Simulation summary

When lithium tetrafluoronickelate(II) (P1) is calculated with HSE06, the ΔEf is -2.8 eV/atom. We ran r2SCAN+rVV10 on As1 Ge1 Na1 Ni2 (P4/nmm) and found that its ΔEf is -0.3 eV/atom. When Gd2 P2 Pd1 (P6_3/mmc) is calculated with r²SCAN, the ΔEf is -1.5 eV/atom. We ran r²SCAN on Co2 Hf2 Sn1 (P4/mbm) and found that its ΔEf is -0.4 eV/atom. When elpasolite K2NaFeF6 is calculated with PBE, the ΔEf is -2.6 eV/atom. When bismuth cobaltite (Cc) is calculated with r2SCAN+U, the ΔEf is -1.2 eV/atom. When AgAlBr4 (P-42c) is calculated with r2SCAN+rVV10, the ΔEf is -1.0 eV/atom. We ran r²SCAN on F1 O3 Ti2 (Imm2) and found that its ΔEf is -3.3 eV/atom. When Mn1 N4 Ti3 (R-3m) is calculated with r²SCAN, the ΔEf is -1.6 eV/atom. When Cd4 Cs1 Sr1 (Imm2) is calculated with r²SCAN, the ΔEf is -0.1 eV/atom. We ran r²SCAN on ScZr2H5 (P3m1) and found that its ΔEf is -0.6 eV/atom. We ran r2SCAN+U on Li2CrO3 (C2/m) and found that its ΔEf is -2.2 eV/atom. When Fe2 Sc1 Si2 (Pbcm) is calculated with r²SCAN, the ΔEf is -0.6 eV/atom. We ran r²SCAN on Cs3NiO2(O2)2 (P-1) and found that its ΔEf is -1.1 eV/atom. When Cr1 F6 K1 Mn1 (F-43m) is calculated with PBE, the ΔEf is -2.6 eV/atom. We ran r2SCANh on Mg4TiSiO8 (Pmn21) and found that its ΔEf is -3.1 eV/atom. When YPS (P21/m) (no spin) is calculated with r²SCAN, the ΔEf is -1.8 eV/atom. We ran r²SCAN on Au4 La1 Li1 O8 (Pmm2) and found that its ΔEf is -1.0 eV/atom. As measured, NaBO2 (R-3c) has a formation enthalpy of -977 kJ/mol (298 K). We ran r²SCAN on sodium metaborate (Pna2_1) and found that its ΔEf is -2.3 eV/atom. We ran r²SCAN on Au1 Ba1 In2 (Cmcm) and found that its ΔEf is -0.6 eV/atom. We ran r²SCAN on Al2 Mo1 O6 (P4_2/mnm) and found that its ΔEf is -2.7 eV/atom. When K2 O12 P4 Pb1 (I4/mcm) (no spin) is calculated with r²SCAN, the ΔEf is -2.3 eV/atom. When Co4N (P-3m1) is calculated with r²SCAN, the ΔEf is 0.2 eV/atom. When Rb2HgCl4 (Ama2) is calculated with r2SCAN+rVV10, the ΔEf is -1.7 eV/atom. When KCoO2 (P212121) is calculated with r2SCAN+U, the ΔEf is -1.4 eV/atom. Measurements on MnO (Fm-3m) find a formation enthalpy of -1.995 eV/atom (298 K). When manganese(II) oxide (P6_3/m) is calculated with r2SCAN+U, the ΔEf is -1.9 eV/atom. We ran PBE on As1 Li2 Na1 (P6_3/mmc) and found that its ΔEf is -0.5 eV/atom. We ran LDA on Sn2P2S6 (Pc) and found that its ΔEf is -0.4 eV/atom. We ran r2SCAN+rVV10 on Cl3 Li4 Nb1 S2 (R-3m) and found that its ΔEf is -1.9 eV/atom. We ran r²SCAN on Co1 Li1 O4 Sb1 (Imma) and found that its ΔEf is -1.6 eV/atom. When Fe4 O11 Sr4 (Cmmm) is calculated with r²SCAN, the ΔEf is -2.3 eV/atom. Experiment gives NaBF4 (Cmcm) a formation enthalpy of -1845 kJ/mol (298 K, Kubaschewski's thermochemical tables). When sodium tetrafluoroborate (I4_1/a) is calculated with PBE, the ΔEf is -2.9 eV/atom.